Crystal  Space group  expt.  Functional  Bulk modulus [GPa]
K<sub>4</sub>BaNb<sub>5</sub>O<sub>15</sub>  P4/mmm, no. 123  -  DFT-r2SCAN  185
MnSc<sub>2</sub>O<sub>4</sub>  Imma, no. 74  -  DFT-r2SCAN  165
YTaGe  P4/nmm  -  r2SCAN+rVV10  115
orthorhombic Ca<sub>3</sub>Mn<sub>2</sub>O<sub>7</sub>  Cmc2<sub>1</sub>, no. 36  -  r2SCAN+U+rVV10  170
La<sub>2</sub>(CN<sub>2</sub>)<sub>3</sub>  C2/c, no. 15  -  r2SCAN+rVV10  86
Sc<sub>3</sub>Ge<sub>7</sub>  Cmmm, no. 65  -  r2SCAN+rVV10  89
Ca<sub>2</sub>ScSbO<sub>6</sub>  P2<sub>1</sub>/c, no. 14  -  DFT-r2SCAN  163
AuSiP  R3m  -  r2SCAN+rVV10  91
NiPdSi<sub>2</sub>  P2<sub>1</sub>/m, no. 11  -  DFT-PBEsol  178
CaGd<sub>2</sub>Te<sub>4</sub>  P2/m, no. 10  -  r2SCAN+rVV10  36
LiPd<sub>2</sub>Ag  I4/mmm, no. 139  -  DFT-r2SCAN  112
AuSi  Pnma, no. 62  -  r2SCAN+rVV10  101
Sc<sub>2</sub>Ni<sub>2</sub>Si  Immm, no. 71  -  DFT-r2SCAN  130
K2Ni(NO3)4  Cc  -  r2SCAN+rVV10  26
NaCd<sub>3</sub>O<sub>4</sub>  Cmmm, no. 65  -  DFT-r2SCAN  118
TiAs<sub>4</sub>O<sub>12</sub>  Pbcn, no. 60  -  DFT-r2SCAN  19
La2MgTiO6  P21/c  -  r2SCAN+U  158
Y5SiSe5  C2/m  -  r2SCAN+rVV10  67
GaS  Pnnm  GaS (P63/mmc): bulk modulus 37 GPa  DFT-r2SCAN  38
Mg<sub>2</sub>CdS<sub>3</sub>  Cc, no. 9  -  r2SCAN+rVV10  61
MgNi4O8  R-3m  -  r2SCAN+U  118
Gd<sub>2</sub>OS<sub>2</sub>  Pnma, no. 62  -  DFT-r2SCAN  80
Sr<sub>3</sub>Sc(BO<sub>3</sub>)<sub>3</sub>  R-3, no. 148  -  DFT-r2SCAN  88
La<sub>2</sub>Ni<sub>3</sub>Zn  R-3m, no. 166  -  DFT-r2SCAN  91
SrV<sub>3</sub>O<sub>9</sub>  C222<sub>1</sub>, no. 20  -  DFT-r2SCAN  29
Zn15OsO16  P1  -  DFT-r2SCAN  134
Ag<sub>16</sub>Hg<sub>7</sub>NiSn<sub>8</sub>Se<sub>8</sub>S<sub>24</sub>  Cm, no. 8  -  r2SCAN+rVV10  49
ThPSe  P4/nmm, no. 129  -  DFT-r2SCAN  93
NiIr<sub>8</sub>  I4/mmm, no. 139  -  DFT-r2SCAN  358
BiSc3S6  C2/c  -  r2SCAN+D4  55
KTP-type AgTiO(PO<sub>4</sub>)  -  -  DFT-r2SCAN  77
NdGaO<sub>3</sub>  Pnma, no. 62  bulk modulus 190 GPa (77 K, ultrasonic elastic constants)  DFT-r2SCAN  187